Calculated properties

According to PBEsol, a nitrogen dopant on a sulfur site (site 3 of 7) in CdS in R3m (14.3% N-doped) has a net spin moment of the cell of 0.954 μB and a largest spin moment on one atom of 0.515 μB.

According to LDA, a free-standing 2D crystal of tetradymite-type Sb2SeTe2 in R-3m (N = 3 layers) has a calculated band gap of 0.22 eV. Experimentally, bulk Sb2SeTe2 (R-3m) has a band gap of 0.34 eV (296 K, optical transmission).

According to HSE06@PBE, the (001) face of neighborite (NaMgF3) (t_film = 5.3 Å) has an ionization energy of 9.59 eV.

According to PBE, PdPt3Ge2Si2 in Pm (remark: doubtful: it includes the strain energy of another functional's geometry) has an energy of mixing from Pt2GeSi and Pd2GeSi in the Pmn21 structure of -12.49 meV/atom.